Computed values

With DFT (PBEsol), we obtain for orthorhombic Zn<sub>3</sub>Sr<sub>2</sub> in Immm, #71 a density of 4.90 g/cm³ and a states at Fermi level of 0.51 per eV per atom.
With HSE06 hybrid DFT, we obtain for rhombohedral MoNbNaO<sub>6</sub> in R3, #146 a computed band gap of 3.63 eV.
With PBEsol, at 300 K with vibrations, we obtain for orthorhombic TlYb<sub>2</sub> in Pnma, #62 a volume at 300 K with vibrations by PBEsol of 28.69 Å³ per atom. Experimentally, it has a volume of 31.13 Å³/atom (diffraction).
Calculations on trigonal TiSb<sub>2</sub>O<sub>6</sub> in P3, #143 with r²SCAN+rVV10 yield a formation energy of -2.07 eV per atom.
With r2SCAN meta-GGA, we obtain for sulvanite-type NbCu<sub>3</sub>Te<sub>4</sub> a density of 6.22 g/cm³, an energy above competing phases of -101 meV/atom and a cohesive energy of 3.76 eV/atom.
With r²SCAN+rVV10, we obtain for TlCuHfSe3 in Cmcm a computed least direct gap of 0.73 eV.
With r²SCAN+rVV10, we obtain for orthorhombic SrLiSb in Pnma, #62 a volume of 27.1 Å³ per atom. When it is measured, the volume is 27.29 Å³/atom (diffraction).
With the Wannier-Mott model (on r²SCAN's masses and permittivity), we obtain for cubic ZnLi<sub>2</sub>Ge in F-43m, #216 a radius of the exciton by the Wannier-Mott model of 268.9 Å and a binding energy of the exciton by the Wannier-Mott model of 0.001 eV.